First-principles data

At the PBE+D3(BJ) level, AlCl3 in Cmcm shows a theoretical band gap of 2.87 eV.
At the GFN1-xTB (tight binding) level, metallic silver in P6/mmm, hexagonal shows a min. optical phonon freq. at Γ (imag. as negative) of -41.35 1/cm.
According to LDA, NiPb3P4 in I-42m (-1% biaxial strain in the (100) plane) has a mean atomic volume of 23.3 A^3/atom.
According to PBE+D3(BJ), ordered W<sub>0.75</sub>Mo<sub>0.25</sub>Te<sub>2</sub> in Pm, monoclinic has a formation enthalpy of -0.12 eV atom⁻¹.
At the PBEsol level, In2Al3NP4 in Cm (+2% biaxial strain in the (010) plane, other dimensions held) shows an average nearest-neighbor distance of 2.289 Å, a distance from nitrogen to the closest atom in its first coordination shell of 2.082 Å and a longest N bond length in the first coordination shell of 2.242 Å.
According to MACE-MPA-0 (machine-learned potential), calcium lanthanum iridium oxide (Ca<sub>2</sub>LaIrO<sub>6</sub>) in R-3, rhombohedral has an elastic stiffness coefficient c<sub>44</sub> of 44.19 GPa, a Poisson's ratio ν<sub>H</sub> in the Hill approximation of 0.327, a longitudinal acoustic velocity (polycrystalline average) of 5.551 km/s, a transverse elastic wave velocity in the polycrystal of 2.815 km/s and a θ<sub>D</sub> from the mean sound velocity of 386.4 K.
According to PBEsol, MgZn2O3 in P3m1 (P3m1 order with 17% unlike pairs) has a theoretical minimum direct band gap of 1.139 eV. Experimentally, MgZn2O3 (alloy, P63mc) has a band gap of 3.99 eV (film, optical transmission).
According to PBEsol, hafnium zirconium titanium silicide (HfZrTi<sub>2</sub>Si<sub>4</sub>) in Pm, monoclinic (biaxial ε<sub>∥</sub> = +3.6%, (001) plane) has a density of states within about 0.2 eV of the Fermi energy of 0.309 states/eV per atom, an elastic strain energy of 33.88 meV per atom and a mean in-plane stress (negative in compression) of 9.103 GPa.
According to SevenNet-l3i5 (machine-learned potential), KNaBi2Hf4O12 in Pmm2 (+0.5% biaxial strain in the (100) plane) has a mean atomic volume of 14.4 A^3/atom.
At the PBEsol level, barium aluminum ruthenium oxide (BaAl<sub>2</sub>RuO<sub>6</sub>) in P2<sub>1</sub>/m, monoclinic shows a density of states within about 0.4 eV of the Fermi energy of 0.348 states/eV per atom and a near-E<sub>F</sub> spin polarization of 41.27 %.
According to PBEsol, W<sub>3</sub>TeO<sub>12</sub> in Pmm2, orthorhombic (remark: doubtful) has a conduction-band effective mass of 0.58 mₑ.
At the PBE level, Y<sub>2</sub>Cr<sub>2</sub>O<sub>3</sub>S<sub>3</sub> in P-4m2, tetragonal (lattice fixed to that of Y<sub>2</sub>Ti<sub>2</sub>O<sub>3</sub>S<sub>3</sub>) (remark: doubtful) shows a net magnetic moment μ of 0.58 Bohr magnetons per atom.
At the PBEsol level, titanium monosilicide in Cmmm, orthorhombic (+1.12% shear, axes [010] and [001]) shows an average nearest-neighbor distance of 2.616 Å, a distance from titanium to the closest atom in its first coordination shell of 2.616 Å and a longest Ti bond length in the first coordination shell of 2.817 Å.
At the r2SCAN level, the Hf-Ru compound Hf<sub>3</sub>Ru<sub>2</sub> in P6<sub>3</sub>/m, hexagonal shows a mean atomic volume of 19.6 A^3/atom.
At the PBEsol level, a sheet of SnGeBi<sub>4</sub>Te<sub>8</sub> shows a lattice parameter along the a axis of 4.300 Å, a lattice constant b of 7.461 Å, an average nearest-neighbor distance of 3.005 Å, a height difference Δz between the highest and lowest atoms of 11.25 Å, a distance from tellurium to the closest atom in its first coordination shell of 2.780 Å and a longest Te bond length in the first coordination shell of 3.302 Å.
At the GLLB-SC level, perovskite caesium cadmium fluoride (biaxial ε<sub>∥</sub> = +2%, (001) plane) shows a theoretical band gap of 6.24 eV.
According to PBE, tungsten hafnium oxide (WHfO<sub>4</sub>) in Cmmm, orthorhombic (lattice fixed to that of WRuO<sub>4</sub>) has a density of states within about 0.2 eV of the Fermi energy of 0.536 states/eV per atom.
According to PBEsol, ordered Mg<sub>0.5</sub>Zn<sub>0.5</sub>O in R-3m, rhombohedral (-1.5% [0001] uniaxial strain) has a mean atomic volume of 9.5 A^3/atom.
According to PBEsol, IrCo<sub>3</sub>GeSi<sub>3</sub> in R3, rhombohedral (+1% [11-20] uniaxial strain) has a mean atomic volume of 11.7 A^3/atom.
According to PBEsol, silver lithium copper sulfide (AgLiCuS<sub>2</sub>) in I-4m2, tetragonal has a mean atomic volume of 15.6 A^3/atom.
According to PBEsol, barium tungsten oxide (BaW<sub>6</sub>O<sub>18</sub>) in P6mm, hexagonal (biaxial ε<sub>∥</sub> = -1.5%, (0001) plane) has a (0001) out-of-plane strain of 0.168 %.
According to PBEsol, lanthanum yttrium oxide (La<sub>5</sub>YO<sub>9</sub>) in R3, rhombohedral has a theoretical band gap of 3.85 eV.
At the PBEsol level, ZrFeBC in P4mm shows a density of states within about 0.2 eV of the Fermi energy of 0.448 states/eV per atom, a near-E<sub>F</sub> spin polarization of -56.21 % and a max. atomic spin moment m<sub>s</sub> of 0.978 μ_B.
At the GFN1-xTB (tight binding) level, a sheet of ordered WSe<sub>0.5</sub>S<sub>1.5</sub> shows a theoretical minimum direct band gap of 2.141 eV.